| Crystal | Space group | Theory | Cell volume per atom [Å^3/atom] | measured |
|---|---|---|---|---|
| LaRhPO | P4/nmm | r²SCAN | 17 | - |
| Ca4Ag3Sn | R-3m | r²SCAN | 26 | - |
| Ba4PbBr10 | Immm | r2SCAN+rVV10 | 36 | - |
| C15 LaRu₂ | Fd3̄m | r²SCAN | 19 | volume = 19.49 Å³/atom (diffraction) |
| C₂₀H₁₇NO | P1̄ | r2SCAN+rVV10 | 9 | - |
| Na₅GaSn₂ | P2₁/m | r²SCAN | 30 | - |
| ScZr₅ | P6̄2m | r²SCAN | 24 | - |
| LaRhCu4 | Cmmm | r²SCAN | 16 | - |
| Rb₂ReI₂Cl₄ | C2/m | r2SCAN+rVV10 | 32 | - |
| Li₂NpO₄ | Pnma | r²SCAN | 11 | - |
| CrCo3Ni | P-1 | r²SCAN | 11 | - |
| VFeRuPt | Pmmm | r²SCAN | 14 | - |
| La2Ru2Ir3B4 | Fmmm | r²SCAN | 14 | - |
| YRh2Pt3 | Cmmm | r²SCAN | 17 | - |
| Ni₃Rh₂Te₈ | C2/m | r²SCAN | 22 | - |
| NaTiVO₅ | C2/c | r²SCAN | 12 | - |
| Pb₅Ge₃O₁₁ | P6̄ | r²SCAN | 17 | volume = 16.79 Å³/atom (diffraction) |
| Hf₆CrTe₂ | P6̄2m | r²SCAN | 21 | - |
| Mg₃Pt₁₂Ga | P4/mmm | r²SCAN | 15 | - |
| CaYMn2O6 | Pmc21 | r2SCAN+U | 11 | - |
| Hf₂V₄Cu₃C₃ | C2/c | r²SCAN | 12 | - |
| Sr₂Pd₄Zn₃Ge | P4̄m2 | r²SCAN | 20 | - |
| Hf₄ZnC₂As | P6̄m2 | r²SCAN | 16 | - |
| Sr₂CdIrO₆ | C2/m | r²SCAN | 14 | - |
| TaAgAu₂ | R3m | r²SCAN | 18 | - |
| Mg₂Pd₃Au₄ | C2/m | r²SCAN | 16 | - |
| V₃O₄F₂ | P2₁ | r2SCAN+U | 11 | - |
| C₈H₈CdN₆S₂ | P2₁/c | r2SCAN+rVV10 | 12 | - |
| Ti3Ni3Ge2Si | P-62m | r²SCAN | 13 | - |
| Tl₃Ca₂Cl₇ | Cmmm | r2SCAN+rVV10 | 29 | - |
| Tl₂AgZnF₆ | I4/mmm | r²SCAN | 15 | - |
| BaSrAuZn | F-43m | r²SCAN | 31 | - |